DFT results

r²SCAN gives tetragonal Sc5Sn2Sb in I4/mcm a site moments (Sb) of -0.05 μB.

r²SCAN gives triclinic PtAuF6 in P-1 a site moments (Pt) of 0.05 μB.

r2SCAN+U predicts that Tl2CdMoF6 in Fm-3m has a site moments (Mo) of 1.79 μB and a site moments (F) of 0.03 μB.

r²SCAN predicts that trigonal Cs3KHg2F9 in P-3m1 has a site moments (Hg) of 0.17 μB.

r2SCAN+U predicts that FeU3(PO4)6 in R3 has a site moments (Fe) of 4.13 μB.

r²SCAN predicts that orthorhombic ZrTiFe in Imma has a site moments (Zr) of -0.43 μB, a site moments (Ti) of -0.71 μB and a site moments (Fe) of 2.17 μB.

r2SCAN+U gives monoclinic Sr2Mn(CO3)F5 in P21/c a site moments (Mn) of 3.34 μB.

r2SCAN+U predicts that cubic CaCr2O4 in Fd-3m has a site moments (Cr) of 2.50 μB. In the lab, CaCr2O4 (Pnma) shows an ordered moment of 2.88 μB (for Cr, 1.5 K, neutron powder diffraction).

r²SCAN predicts that hexagonal MgZrCu in P-62m has a site moments (Zr) of 0.22 μB.

r²SCAN gives tetragonal Ti2MnCoRh2Ga2 in P-4m2 a site moments (Ti) of -0.16 μB, a site moments (Mn) of 3.48 μB and a site moments (Co) of -1.60 μB.

r2SCAN+U+rVV10 predicts that monoclinic MnAuI6 in C2/m has a site moments (Mn) of 4.36 μB.

r2SCAN+rVV10 predicts that monoclinic RbEuGeS4 in P21 has a site moments (Eu) of 6.34 μB.

r2SCAN+rVV10 gives triclinic C24H22CoN8O4S2 in P-1 a site moments (Co) of 2.59 μB.

r²SCAN predicts that monoclinic CsEuP4O12 in P21/c has a site moments (Eu) of 5.93 μB.

r2SCAN+U gives monoclinic Cr(SeO3)2 in P21/c a site moments (Cr) of 1.75 μB.

r²SCAN gives monoclinic K2IrCl4F2 in C2/m a site moments (Ir) of 0.48 μB and a site moments (F) of 0.07 μB.

r²SCAN gives RbLiCmO3 in Cmcm a site moments (Cm) of 5.66 μB.

r²SCAN predicts that monoclinic Fe2Ni8Rh in C2/m has a site moments (Fe) of 3.15 μB and a site moments (Rh) of 0.70 μB.

r2SCAN+U gives trigonal KNaPuCl6 in P-31c a site moments (Pu) of 3.86 μB.

r²SCAN predicts that Sr7EuIr2O12 in R32 has a site moments (Eu) of 6.16 μB and a site moments (Ir) of 0.15 μB.

r2SCAN+rVV10 predicts that orthorhombic Rb5Te2Br2 in Cmce has a site moments (Te) of 0.34 μB.

r²SCAN predicts that EuMn2As2 in P-3m1 has a site moments (Eu) of 6.80 μB. Experiment gives it an ordered moment of 7 μB (trigonal CaAl2Si2-type, single crystal, for Eu, magnetisation).

r²SCAN predicts that VCo5Ni6 in Immm has a site moments (V) of -0.74 μB.

r²SCAN gives monoclinic CrFe5Ni6 in C2/m a site moments (Cr) of -2.75 μB.